Computed values

Ti<sub>2</sub>LaKO<sub>6</sub> [#38], +2% uniaxial strain along [001]
functional: PBE
distance from Ti to its farthest first-shell neighbor: 2.151 Å
average strain perpendicular to the loading direction: -0.247 %

Zr<sub>3</sub>HfO<sub>8</sub> [#15]
functional: MACE-MPA-0 (machine-learned potential)
largest normal-mode wavenumber at the simulation cell's Brillouin-zone center: 683.5 1/cm
energy relative to the ordered Amm2 structure: -0.329 meV/atom

titanium(IV) oxide [#137], on the lattice of HfO2
functional: PW91
theoretical E<sub>g</sub>: 1.82 eV
measured: unstrained TiO2 (phase not stated): band gap 3.0 eV (bulk)

GeSiO<sub>4</sub> [#4]
functional: GLLB-SC
CBM effective mass: 0.60 m_0

Sn<sub>3</sub>Se<sub>2</sub>Te [#71]
functional: PBE
theoretical E<sub>g</sub>: 0.00 eV

MgSn3O4 [Cm]
functional: SevenNet-l3i5 (machine-learned potential)
remark: without LO-TO splitting
maximum zone-center phonon frequency (no LO-TO splitting): 538 1/cm

niobium monophosphide [#225]
functional: LDA
calculated density: 6.610 g/cm³
average nearest-neighbour interatomic distance: 2.497 Å
cell parameter a: 4.993 Å
average of the 6 shortest interatomic distances from the P site: 2.497 Å
measured: NbP (tetragonal, I41md): density 6.5 g/cm³ (298 K)

Mn<sub>2</sub>Ni<sub>3</sub>O<sub>7</sub> [#36]
functional: PBE+U
net spin moment: 0.83 μB/atom

Cd<sub>2</sub>SSe [#166]
functional: PBE
cell volume per atom: 22.2 Å³/atom

Ru<sub>4</sub>WNbTa<sub>2</sub> [#99], at 2 GPa
functional: r2SCAN
cell volume per atom: 15.5 Å³/atom

sellaite (magnesium difluoride)
functional: HSE06@PBE
theoretical E<sub>g</sub>: 9.11 eV
measured: band gap 12.4 eV (reflectance)

CdI2-type MgI2 [P-3m1], -1% biaxial strain in the (0001) plane
functional: PBE+D3(BJ)
hole conductivity effective mass (directional harmonic mean): 0.666 m_0
strain energy per atom: 1.323 meV/atom
mean in-plane normal stress in the tension-positive convention: -0.625 GPa